Computed values

When Ag2GeSSe2 (Imm2) is calculated with HSE06, the cell volume per atom is 25 Å³ per atom.
When ordered In$_{0.5}$Al$_{1.5}$NAs (#156) is calculated with PET-MAD-S 1.6 (machine-learned potential) (remark: without LO-TO splitting), the highest Γ-point phonon frequency is 743 cm⁻¹.
We ran SG4 on Ti2Rh (I4/mmm) (-1.2% biaxial strain in the (001) plane) and found that its wavenumber of the lowest-lying optical phonon at the Brillouin zone centre (negative if imaginary) is 185.3 cm⁻¹.
When Nb$_4$N$_3$ (#65) is calculated with HSE06, the formation energy from the elements is -1.0 eV per atom.
When Ga$_4$InAsN$_3$Sb (#8) is calculated with HSE06 (remark: doubtful: it includes the strain energy of another functional's geometry), the ΔH$_{mix}$ relative to InGa$_4$As$_4$Sb (Cm) and InGa$_4$N$_4$Sb (Cm) is 109.2 meV per atom.
We ran HSE06 on MgB2C2 (Pnnm) and found that its lattice parameter a is 4.607 Å, its lattice parameter b is 7.223 Å, its c-axis length is 2.759 Å, its ρ is 2.530 g/cm^3 and its average nearest-neighbor distance is 1.717 Å.
We ran r²SCAN+D3(BJ)-ATM on ordered Sr$_{0.5}$Ca$_{0.5}$BiO$_3$ (#146) and found that its effective mass of electrons is 1.77 m₀.
When I$_4$Br$_3$F (#44) is calculated with PBEsol+D3 (remark: doubtful: it relaxed to a cell whose proportions differ from the given one's by over 8%), the calculated energy gap is 0.5 eV.
We ran SevenNet-0+D3(BJ) (machine-learned potential) on SrPbHf2O6 (Imm2) (remark: without LO-TO splitting) and found that its highest Γ-point phonon frequency is 795 cm⁻¹.
When AuCs$_2$As (#63) is calculated with PBEsol, the cell volume per atom is 35 Å³ per atom.
We ran PBEsol on In$_2$NaI$_3$ (#71) (-4.5% biaxial (010) strain at constant perpendicular cell length) and found that its average high-frequency dielectric constant is 7.504 and its n$_{avg}$ (long-wavelength limit, mean over directions) is 2.739.
When Si2SeS2 (Cc) (on the lattice of Ge2SeS2) is calculated with PBEsol, the static dielectric constant κ is 8.
When ScGa2AlN4 (P-4m2) (-1% biaxial strain in the (110) plane) is calculated with r²SCAN, the lattice parameter a is 3.233 Å, the c-axis length is 9.034 Å, the ρ is 4.703 g/cm^3, the average nearest-neighbor distance is 1.953 Å, the shortest N–neighbor distance in the first coordination shell is 1.901 Å and the distance from nitrogen to the furthest atom in its first coordination sphere is 2.066 Å.
We ran LDA on GaLaSe$_2$ (#4) (under biaxial strain of +3% in the (001) plane) and found that its cell volume per atom is 24 Å³ per atom.
When Ba4SbICl4 (Cm) (+1.5% uniaxial strain along [010], other dimensions held) is calculated with PBEsol, the total energy per atom referenced to zero strain is 0.970 meV per atom and the σ$_{uniaxial}$ (tensile > 0) is 0.553 GPa.
We ran PBEsol on Pd3Pt5Ag (Imm2) and found that its K$_0$ is 239 GPa.
When fluorite-type cobalt disilicide (#225) is calculated with HSE06, the calculated energy gap is 0.0 eV.
When B3N2P (I-4m2) is calculated with GLLB-SC, the effective mass of electrons is 0.45 m₀.
When VMoN (P4/nmm) is calculated with r²SCAN+SOC, the cell volume per atom is 11 Å³ per atom.
When SnRuLu (#129) is calculated with HSE12s, the cell volume per atom is 22 Å³ per atom.
We ran HSE06 on KYSSe (R3m) and found that its calculated E$_g$ (direct) is 3.775 eV.
When Cd3SnS2Se2 (Cmmm) is calculated with mTASK, the calculated energy gap is 0.0 eV.
When ordered RbNaSe$_{0.5}$Te$_{0.5}$ (#99) is calculated with r²SCAN, the ρ is 3.430 g/cm^3, the average nearest-neighbor distance is 3.202 Å, the lattice parameter a is 5.014 Å, the c-axis length is 8.154 Å and the mean Rb-site bond distance (CN = 9) is 3.738 Å.
When WCrV (#107) is calculated with HSE06, the cell volume per atom is 13 Å³ per atom.
When SnCaSe$_2$ (#12) is calculated with r²SCAN+SOC, the cell volume per atom is 27 Å³ per atom.
When PtMgAs (#216) is calculated with PET-OMat-S (machine-learned potential), the wavenumber of the lowest-lying optical phonon at the Brillouin zone centre (negative if imaginary) is 96.59 cm⁻¹.
When CoSrS$_2$O$_8$ (#12) is calculated with HSE06, the net magnetic moment μ is 0.2 μB/atom.
When BiSbSeTe$_2$ (#10) is calculated with r²SCAN+rVV10 (remark: doubtful: it includes the strain energy of another functional's geometry), the ΔH$_{mix}$ relative to Sb$_2$SeTe$_2$ (R-3m) and Bi$_2$SeTe$_2$ (R-3m) is 2.301 meV per atom.
We ran LDA on LiZnCl3 (Cmc21) (remark: doubtful: it includes the strain energy of another functional's geometry) and found that its formation energy from the elements is -1.6 eV per atom.
When TaTiW6 (Cmmm) is calculated with LDA, the density of states N(E) averaged over approximately E$_F$ ± 0.2 eV is 0.556 states/eV per atom.
We ran PBE0-1/3 on VLiMgO$_4$ (#63) (pressure: 5 GPa) and found that its calculated energy gap is 6.6 eV. As measured, VLiMgO4 (Cmcm) at ambient pressure has a band gap of 3.43 eV (powder, UV-Vis diffuse reflectance).
When CdNbCl$_4$ (#12) is calculated with rVV10, the wavenumber of the lowest-lying optical phonon at the Brillouin zone centre (negative if imaginary) is 28.94 cm⁻¹.